Formula  Space group  Case  Theory  Remark  Volume [Å3/atom]  lab value
SnSSe  Cc  ε_[010] = +1.6%, uniaxial  DFT (PBEsol)  -  29  -
strontium ruthenium niobium oxide Sr2RuNbO6  P4/mmm  -  DFT (PBEsol)  -  12  -
CsBa2PCl2  P-6m2  -  DFT (LDA)  -  34  -
In2PI  P-6m2  at p = 4 GPa  DFT (LDA)  -  29  -
scheelite-type AgTcO4  -  ε_[001] = +1%, uniaxial  r2SCAN+SOC  -  14  unstrained AgTcO4 (I41/a): volume = 13.84 Å³/atom (100 K, diffraction)
ordered HfS0.6Se1.4  P3m1  -  rev-vdW-DF2  -  24  -
Sn2SiGe3  Cm  ε_[010] = +1%, uniaxial  GFN1-xTB (tight binding)  -  26  -
tungsten molybdenum oxide W2MoO9  Cmmm  ε_[010] = -2%, uniaxial  DFT (PBE)  -  15  -
Si2CGe  Pm  biaxially strained by -1.5% in the (001) plane  DFT (PBEsol)  -  15  -
TiMo intermetallic  Cmmm  -  DFT (PBE)  -  16  -
SnAl2  Pnnm  -  DFT (r2SCAN)  -  24  -
magnesium phosphide Mg3P2  P-3m1  biaxially strained by +1% in the (0001) plane  DFT (PBE)  doubtful: the cell isn't fully relaxed  21  unstrained Mg3P2 (Pn-3m): volume = 20.75 Å³/atom (diffraction)